DFT results

With LDA, we obtain for the (100) surface of HfSnO4 (space group Cmmm) (10.1 Å film) an E_vac − E_VBM of 7.59 eV. With PBE, we obtain for the (11-20) surface of 2H-ScCuO2 (space group P63/mmc) (6.4 Å film) an E_vac − E_VBM of 4.29 eV. Calculations on a (10-10) film of ZnO (about 14 Å thick, with Mg for the outermost Zn) with PBE yield an E_vac − E_VBM of 5.07 eV. With PBEsol, we obtain for the (100) surface plane of HfO₂ (space group Pca2₁) (7.8 Å thin film) an E_vac − E_VBM of 3.91 eV. Calculations on the (101̄0) surface plane of 4H-SiC (hydrogen-terminated film, 10.7 Å thick) with HSE06 yield an E_vac − E_VBM of 5.59 eV. Calculations on the (010) surface plane of ordered In₀.₂Ga₀.₄Al₀.₄As (space group Cm) (8.2 Å thin film) with HSE06 yield an E_vac − E_VBM of 5.56 eV. Calculations on the (110) surface plane of zincblende CdTe (11.7 Å thin film) with PBE0@PBE yield an E_vac − E_VBM of 6.09 eV. In experiments on it, the ionisation energy is 5.8 eV ((110) face). With HSE06@PBE, we obtain for the (110) surface plane of NaC (space group I4₁/acd) (7.2 Å thin film) an E_vac − E_VBM of 5.86 eV. Calculations on a 2D sheet of ScGe₂SbSe₅ (space group P3m1) (1L) with r2SCAN (remark: doubtful) yield an E_vac − E_VBM of 6.40 eV. With PBEsol, we obtain for the (11-20) surface of Ga2NP (space group R3m) (5.3 Å film) an E_vac − E_VBM of 5.21 eV. With PBE, we obtain for the (001) surface plane of WRuO₄ (space group P4̄2₁m) (17.0 Å thin film) an E_vac − E_VBM of 5.17 eV. Calculations on the (110) surface of alpha-CsCl (space group Pm-3m) (11.2 Å film) with HSE06 yield an E_vac − E_VBM of 6.33 eV. In the lab, CsCl (Pm-3m) shows an ionisation energy of 7.71 eV (photoelectric threshold). With HSE06, we obtain for a 2D sheet of Bi₂Te₃ an E_vac − E_VBM of 5.83 eV. With LDA, we obtain for the (112̄0) surface plane of YCuTe₂ (space group P3m1) (6.4 Å thin film) an E_vac − E_VBM of 4.66 eV. Calculations on a 2D sheet of PbSnBr₄ (space group C2/m) (2 layers thick) with rev-vdW-DF2 yield an E_vac − E_VBM of 6.65 eV. With HSE03, we obtain for a 2D sheet of α-MoTe₂ (3 layers thick) an E_vac − E_VBM of 5.03 eV. In the lab, MoTe2 (P63/mmc) shows an ionisation energy of 4.9 eV ((0001) face, photoemission). With r²SCAN+D3(BJ), we obtain for the (100) surface plane of SrBiO₂I (space group Cmcm) (5.9 Å thin film) an E_vac − E_VBM of 6.56 eV. With PBE, we obtain for the (010) surface of Al6AsP2Sb3 (space group Cm) (12.4 Å film) an E_vac − E_VBM of 4.75 eV. Calculations on the (110) surface of C (space group Fd-3m) (20.1 Å film, hydrogen-capped) with revPBE+D3(BJ) yield an E_vac − E_VBM of 2.86 eV. With PBEsol, we obtain for the (010) surface plane of ZrTiN₂O (space group Cc) (10.8 Å thin film) an E_vac − E_VBM of 5.86 eV. With SCAN, we obtain for the (010) surface plane of beta-NaAlO₂ (3.5 Å thin film) an E_vac − E_VBM of 5.58 eV. Calculations on the (010) surface plane of GeZrO₄ (space group Cmmm) (13.4 Å thin film) with PBEsol yield an E_vac − E_VBM of 7.39 eV. Calculations on the (010) surface plane of SnS (space group Pnma) (4.0 Å thin film) with PBE0@PBE yield an E_vac − E_VBM of 5.91 eV. In experiments on SnS (Pnma), the ionisation energy is 4.71 eV (single crystal, 300 K, XPS). Calculations on the (110) surface plane of rocksalt CsI (13.5 Å thin film) with HSE06@PBE yield an E_vac − E_VBM of 5.79 eV. As measured, CsI (Pm-3m) has an ionisation energy of 6.45 eV (photoelectric threshold). With LDA, we obtain for the (100) surface plane of argutite (GeO₂) (6.6 Å thin film) an E_vac − E_VBM of 8.75 eV. Calculations on the (112̄0) surface plane of ordered ZnSe₀.₂Te₀.₈ (space group R3m) (6.4 Å thin film) with r2SCAN yield an E_vac − E_VBM of 5.55 eV. With HSE06@PBE, we obtain for a slab cut parallel to the (112̄0) plane of ordered Mg₀.₅Zn₀.₅Se (approximately 8 Å thick) an E_vac − E_VBM of 6.70 eV. Calculations on the (112̄0) surface plane of CdS (space group P6₃/mmc) (11.5 Å thin film) with HSE06@PBE yield an E_vac − E_VBM of 6.82 eV. As measured, CdS (P63mc) has an ionisation energy of 7.21 eV. Calculations on the (001) surface plane of ordered Si₀.₅Ge₀.₅ (space group Pmma) (hydrogen-terminated film, 22.2 Å thick) with rSCAN yield an E_vac − E_VBM of 4.71 eV. Calculations on the (112̄0) surface plane of InAl₂N₂P (space group P3m1) (6.9 Å thin film) with AM05 yield an E_vac − E_VBM of 4.82 eV. Calculations on the (11-20) surface of wurtzite ZnS (space group P63mc) (3.8 Å film) with r2SCAN yield an E_vac − E_VBM of 6.55 eV. Experiment gives ZnS (phase not stated) an ionisation energy of 7.5 eV. Calculations on a 2D sheet of α-GeSe (space group Pnma) (4 layers thick) with LDA yield an E_vac − E_VBM of 4.85 eV. In the lab, GeSe (orthorhombic layered, Pnma) shows an ionisation energy of 5.48 eV (XPS).